Simulation summary

ordered InBr$_{0.8}$I$_{0.2}$ in No. 12, +3.6% shear deformation between [001] and [010]; DFT (r2SCAN); average nearest-neighbor distance 3.214 Å; shortest I–neighbor distance in the first coordination shell 3.443 Å; distance from I to its farthest first-shell neighbor 3.546 Å
ordered Mg$_{0.5}$Zn$_{0.5}$Se in No. 26; rSCAN; calculated minimum direct energy gap 2.447 eV
ordered HfS$_{1.5}$Se$_{0.5}$ in No. 42, at p = 12 GPa; rVV10; volume per atom 17.4 Å³/atom
Ag$_{2}$CdSnSe$_{2}$Te$_{2}$ in No. 5; DFT-PBEsol; energy relative to the ordered Fmm2 structure -5.100 meV per atom
Ti2Sn in P63/mmc, -3% uniaxial strain along [11-20]; DFT (r2SCAN); average strain perpendicular to the loading direction 0.948 %
LiTiCoSn in No. 216; PET-OMat-S (machine-learned potential); lowest ω$_{opt}$(Γ) (< 0 if imaginary) 197.1 cm-1
lanthanum monoantimonide in No. 194; DFT-PBEsol; theoretical density 6.216 g/cm^3; average nearest-neighbor distance 3.270 Å; cell parameter a 4.499 Å; cell parameter along the c axis 7.945 Å; smallest separation between any lanthanum atom and another atom 3.270 Å
HfZr$_{2}$VS$_{8}$ in No. 21; DFT (LDA) (remark: doubtful: it includes the strain energy of another functional's geometry); E$_{f}$ -1.35 eV atom⁻¹
W$_{4}$Mo$_{3}$ in No. 166, +2.4% equibiaxial strain in (0001); DFT-PBEsol; volume per atom 16.0 Å³/atom
Hg$_{3}$SeTe$_{2}$ in No. 119, +1.2% shear deformation between [100] and [001]; MS2; ΔE vs. the undeformed cell 0.282 meV per atom; τ 0.237 GPa
BeCu2SiTe4 in I-42m; AM05; E$_{f}$ -0.10 eV atom⁻¹
ZnBiAsO$_{5}$ in No. 2, in the unit cell of MnBiAsO$_{5}$; hybrid DFT (HSE06); average nearest-neighbor distance 1.833 Å; ⟨d⟩ from the Zn site to its 6 NNs 2.166 Å
Co3Ag3Sn2 in P-4m2; DFT (r2SCAN) (remark: doubtful); E$_{f}$ 0.28 eV atom⁻¹
bcc elemental chromium; DFT (LDA); volume per atom 10.9 Å³/atom [observed: volume = 11.99 Å³/atom (diffraction)]
La2Hf2O5Se2 in I4/mmm; SevenNet-0 (machine-learned potential); polycrystalline shear modulus in the Voigt-Reuss-Hill approximation 40.68 GPa; VRH-averaged elastic modulus E 106.2 GPa; elastic constant C$_{11}$ 168.3 GPa; elastic constant C$_{12}$ 52.34 GPa; elastic constant C$_{13}$ 65.58 GPa; elastic constant C$_{33}$ 123.4 GPa
chalcopyrite AuInSe$_{2}$; PET-MAD-S 1.6+D3(BJ) (machine-learned potential); lowest ω$_{opt}$(Γ) (< 0 if imaginary) -35.59 cm-1
Sc4RhCu2Pb in R-3m; DFT (r2SCAN); mean density of states in a window of roughly ±0.2 eV centred on E$_{F}$ 0.643 states/eV per atom
BaAg$_{2}$VTeS$_{2}$Se in No. 1, in the unit cell of BaAg$_{2}$HfTeS$_{2}$Se; DFT (r2SCAN); mean density of states in a window of roughly ±0.2 eV centred on E$_{F}$ 0.306 states/eV per atom; spin polarization P close to the Fermi level 100 %; highest spin moment of any atom 1.179 μ_B
Co$_{2}$PtAl$_{4}$ in No. 166; DFT (r2SCAN); mean density of states in a window of roughly ±0.2 eV centred on E$_{F}$ 0.372 states/eV per atom; polycrystalline shear modulus in the Voigt-Reuss-Hill approximation 101.5 GPa; VRH-averaged elastic modulus E 252.9 GPa; elastic constant C$_{11}$ 316.6 GPa; elastic constant C$_{12}$ 101.0 GPa; elastic constant C$_{13}$ 93.29 GPa
HfMo$_{3}$N$_{2}$ in No. 99; PET-OMat-S (machine-learned potential) (remark: without LO-TO splitting); ω$_{max}$(Γ) 628 cm-1
In$_{3}$Al$_{2}$PSb$_{4}$ in No. 8; DD-RSH-CAM; calculated minimum direct energy gap 0.781 eV
AuPd2InSn4 in P-3m1; hybrid DFT (HSE06); mean density of states in a window of roughly ±0.2 eV centred on E$_{F}$ 0.352 states/eV per atom
MgGa$_{6}$Al in No. 123, at p = 10 GPa; hybrid DFT (HSE06) (remark: doubtful: the k-mesh, or the interpolation on it, may be too coarse); mean density of states in a window of roughly ±0.2 eV centred on E$_{F}$ 0.287 states/eV per atom
K$_{3}$MnCl$_{5}$ in No. 140, opposite spins on successive (101) layers; DFT-PBEsol; volume per atom 27.4 Å³/atom